DFT results

ordered Cd0.5Zn0.5Te (space group R3m) was studied in GLLB-SC, where its conduction-band effective mass equals 0.08 mₑ.
baddeleyite-type NbNO (space group P21/c) (biaxially strained by +3% in the (001) plane) was studied in r2SCAN+rVV10 (remark: doubtful), where its conduction-band effective mass equals 1.41 mₑ.
33R-SiC (space group R3m) (+1% uniaxial strain along [1-100]) was studied in PBE (remark: doubtful: the k-points may have missed a band edge, or a crossing of bands), where its conduction-band effective mass equals 0.50 mₑ. Experimentally, unstrained SiC (phase not stated) has an electron mass of 0.6 m_e.
orthorhombic κ-gallium(III) oxide was studied in PBEsol, where its conduction-band effective mass equals 0.23 mₑ. Experimentally, Ga2O3 (beta, monoclinic, C2/m) has an electron mass of 0.28 m_e.
Within LDA (VWN), BiGaO3 (space group P63/mmc) is found to have a conduction-band effective mass of 0.30 mₑ.
B12PbSi (space group P4/mmm) was studied in PBEsol (remark: doubtful), where its conduction-band effective mass equals 0.29 mₑ.
A sheet of GeSe was studied in LAK, where its conduction-band effective mass equals 0.33 mₑ.
LiBiO2 (space group R-3m) was studied in PBE, where its conduction-band effective mass equals 0.39 mₑ.
Within RPBE, ordered Ga0.5Al0.5Sb (space group Cm) (under +6.75% shear between [100] and [010]) (remark: doubtful) is found to have a conduction-band effective mass of 0.04 mₑ.
Within rVV10, SrSnBr4 (space group P4/nmm) is found to have a conduction-band effective mass of 0.52 mₑ.
PbCdSSe (space group P3m1) (-1% uniaxial strain along [11-20]) was studied in r2SCAN (remark: doubtful), where its conduction-band effective mass equals 0.28 mₑ.
bismuth(III) sulfide (space group Pnma) (keeping the Bi2Se3 lattice) was studied in RPBE, where its conduction-band effective mass equals 0.39 mₑ.
Sc2NbSbO8 (space group Cm) was studied in r2SCAN (remark: doubtful), where its conduction-band effective mass equals 1.91 mₑ.
ordered Si0.5Ge0.5O2 (space group Pmn21) was studied in PBE, where its conduction-band effective mass equals 0.35 mₑ.
KYSn2O6 (space group Fm-3m) was studied in LDA, where its conduction-band effective mass equals 0.19 mₑ.
Within AM05, ordered Hf0.25Ti0.75S2 (space group I-42m) (remark: doubtful: the gap is so narrow that the bands may be inverted) is found to have a conduction-band effective mass of 0.22 mₑ.
Within BLYP, ordered Cd0.2Zn0.8O (space group R3m) is found to have a conduction-band effective mass of 0.10 mₑ.
ZrO2 (space group Pca21) (-2% biaxial strain in the (001) plane) was studied in PBEsol, where its conduction-band effective mass equals 1.12 mₑ.
ordered In0.25Ga0.75N (space group Cm) was studied in GLLB-SC, where its conduction-band effective mass equals 0.13 mₑ.
SnSi5C6 (space group P3m1) was studied in PBE+D3, where its conduction-band effective mass equals 0.43 mₑ.
Al2ScInN4 (space group P2/m) (+1.6% uniaxial deformation along [001]) was studied in PBEsol (remark: doubtful), where its conduction-band effective mass equals 0.54 mₑ.
Within PBEsol, TiSiC2 (space group P3m1) (remark: doubtful) is found to have a conduction-band effective mass of 1.02 mₑ.
Within PBEsol+U, TiSiO4 (space group P2) (remark: doubtful) is found to have a conduction-band effective mass of 6.79 mₑ.
Within TPSS, wurtzite-derived zinc silicon nitride (biaxially strained by +1% in the (001) plane) is found to have a conduction-band effective mass of 0.34 mₑ.
Within GFN1-xTB (tight binding), ordered Zr0.25Ti0.75O2 (space group Cm) (remark: doubtful) is found to have a conduction-band effective mass of 3.04 mₑ.
antiperovskite Na3OCl (biaxially strained by -2% in the (111) plane) was studied in LDA, where its conduction-band effective mass equals 0.36 mₑ.
Within rVV10, Ge2BiAsTe5 (space group P3m1) (remark: doubtful: the gap is so narrow that the bands may be inverted) is found to have a conduction-band effective mass of 0.08 mₑ.
Within LDA, a sheet of ordered Sn0.5Ge0.5Te is found to have a conduction-band effective mass of 0.11 mₑ.
RbCaBr2I (space group Pmma) was studied in r2SCAN+D4, where its conduction-band effective mass equals 0.37 mₑ.
GeSi4 (space group R3m) (+3% uniaxial strain along [11-20], other dimensions held) was studied in PBEsol (remark: doubtful: the gap is so narrow that the bands may be inverted), where its conduction-band effective mass equals 0.29 mₑ.
La3YO6 (space group P3m1) (-2% uniaxial deformation along [1-100]) was studied in PBE (remark: doubtful), where its conduction-band effective mass equals 1.59 mₑ.
aluminum tantalate (space group C2/c) was studied in PBEsol, where its conduction-band effective mass equals 2.70 mₑ.